Formula, Space group, System, measured, Theory, Remark, Result
CdCsCuS2, Cmme, -, -, PBEsol, -, K0 23 GPa
chalcopyrite silver indium sulfide, -, "Ru incorporated on the In sublattice, 1 out of 8", -, rev-vdW-DF2, doubtful: it includes the strain energy of another functional's geometry, substitution energy E_sub 2.39 eV
AsPRh2Ti2, P-4m2, -, -, RPA@r²SCAN, -, excess enthalpy over a mechanical mixture of F-43m TiRhAs and F-43m TiRhP 2.693 meV atom⁻¹
In3Ir2Mg3Pt, P-62m, -, -, r²SCAN+SOC, doubtful: it includes the strain energy of another functional's geometry, E_f -0.40 eV/atom
Pd12Zn3Bi, P4/mmm, "Mg substituting for Zn (site 2 of 2), 1 in 6", -, r²SCAN+SOC, doubtful: it includes the strain energy of another functional's geometry, substitution energy E_sub -0.59 eV
D022 NbPd3, I4/mmm, -, -, HLE17, -, density of states within about 0.4 eV of the Fermi energy 0.628 states/eV per atom
AlCuGa, P4/nmm, "(100) surface plane, 16.3 Å thick film", -, BEEF-vdW, -, vacuum work function 4.65 eV
β-silicon nitride, -, "Nb incorporated on the Si sublattice, 16.7% Nb doping", undoped Si3N4 (amorphous): band gap 5.0 eV (stoichiometric), r2SCAN, -, calculated largest energy gap near the Fermi level 1.529 eV; calculated energy gap between occupied and unoccupied states 0.000 eV
potassium permanganate, Pnma, "(001) surface plane, 7.4 Å thick film", -, HISS, -, calculated bandgap 4.13 eV
Au2CaMg, P4/mmm, "(110) surface plane, 4.8 Å thick film", -, r2SCAN, -, surface formation energy 0.74 J m-2
Ag4As3SbSe8, R-3m, -, -, v2-sregTM, -, density of states within about 0.4 eV of the Fermi energy 0.143 states/eV per atom
layered perovskite Sr2RuO4, I4/mmm, "Na substituting for Sr, 1 in 10", -, HSE06, -, substitution energy E_sub 3.35 eV
Ga2V3, -, "thin film exposing the (100) face, thickness of about 10 Å, with substitution of the outermost Ga by In", -, PBEsol, -, vacuum work function 4.37 eV
NbSe5Te3W3, P3m1, "P incorporated on the Se sublattice (site 3 of 5), 1 out of 15", -, r²SCAN+rVV10, -, density of states within about 0.4 eV of the Fermi energy 0.353 states/eV per atom
AuInNi2, I-4m2, "(100) surface plane, 7.6 Å thick film", -, HSE06, -, density of states within about 0.2 eV of the Fermi energy 0.455 states/eV per atom
CdZn3S4, Pmn21, "(100) surface, 9.6 Å film", -, PBEsol, -, conduction band minimum below the vacuum level 3.85 eV
tetragonal rutile tin dioxide, -, "Ta incorporated on the Sn sublattice, 1 out of 8", -, PBEsol, -, substitution energy E_sub -2.99 eV
SeTe7Zn8, Pmm2, "Cu incorporated on the Zn sublattice (site 5 of 6), 1 out of 16", -, r2SCAN, -, substitution energy E_sub 1.30 eV
RhIn2S4, Imma, "neutral In vacancy (4-fold site), 28-atom cell, from the pure elements", -, WC, doubtful: it includes the strain energy of another functional's geometry, ΔEf 0.94 eV
Ca3Ga3GePd2, P31m, "neutral Ga-site vacancy, 27-atom cell, chemical potentials of the pure elements", -, r2SCAN, -, ΔEf 1.02 eV
tantalum digermanide, P3_212, "Li incorporated on the Ge sublattice, 1 out of 18", -, r²SCAN+rVV10, doubtful: it includes the strain energy of another functional's geometry, substitution energy E_sub 0.00 eV
Ga3GeTa4V4, P2/m, -, -, PBEsol, -, density of states within about 0.4 eV of the Fermi energy 0.732 states/eV per atom; Hill-averaged shear modulus GH 108.2 GPa; E_Hill 274.6 GPa; ω_max(Γ) of the simulation cell 413.5 cm⁻¹; excess enthalpy over a mechanical mixture of Imma TaVGa and Imma TaVGe -8.698 meV atom⁻¹; polycrystalline Poisson's ratio ν (Hill average) 0.269
Al2Mo4TaW, R-3m, "(11-20) surface plane, 11.1 Å thick film", -, r²SCAN+SOC, -, vacuum work function 4.60 eV
NaNdSe2, R-3m, "(11-20) surface, 4.2 Å film", -, PBEsol+SOC, -, conduction band minimum below the vacuum level 4.21 eV
Ba4CaF10, I4/m, "(100) surface, 9.5 Å film", -, r2SCAN, -, conduction band minimum below the vacuum level 0.73 eV
Hf3MnIr2, P4/mmm, "(110) surface, 4.6 Å film", -, HSE06, doubtful, density of states within about 0.2 eV of the Fermi energy 0.635 states/eV per atom; electron spin polarization in an energy window around EF -10.68 %
Ga2Al3N5, I4/mmm, "Zn substituting for Al (site 1 of 2), 1 in 15", -, HSE06, doubtful, net spin magnetisation per cell 0.500 μ_B; maximum local spin moment 0.075 μ_B
SiO2, C2, "Sb substituting for Si (site 4 of 4), 12.5% Sb", "undoped SiO2 (quartz, P3121): band gap 9.0 eV (approximate)", LDA, -, calculated largest energy gap near the Fermi level 3.531 eV; calculated energy gap between occupied and unoccupied states 0.480 eV
Nb3Au, Pm-3n, "Sb substituting for Nb, 8.33% Sb", -, r2SCAN, -, density of states within about 0.4 eV of the Fermi energy 0.919 states/eV per atom
AgCaSb, Pnma, "(010) surface plane, 4.6 Å thick film", -, r2SCAN, -, valence band maximum below the vacuum level 4.01 eV
CaCu8As4, I4/m, "(101) surface, 3.6 Å film", -, HSE06, -, density of states within about 0.2 eV of the Fermi energy 0.394 states/eV per atom
FeVO4, I-4m2, -, "FeVO4 (P-1): ordered moment 4.51 μB (for Fe, the largest of three sites, along the ellipse's major axis, at 2 K, by neutron diffraction)", PBEsol+SOC, -, maximum local spin moment 3.708 μ_B; largest magnitude of the atomic orbital moment μL 0.016 μ_B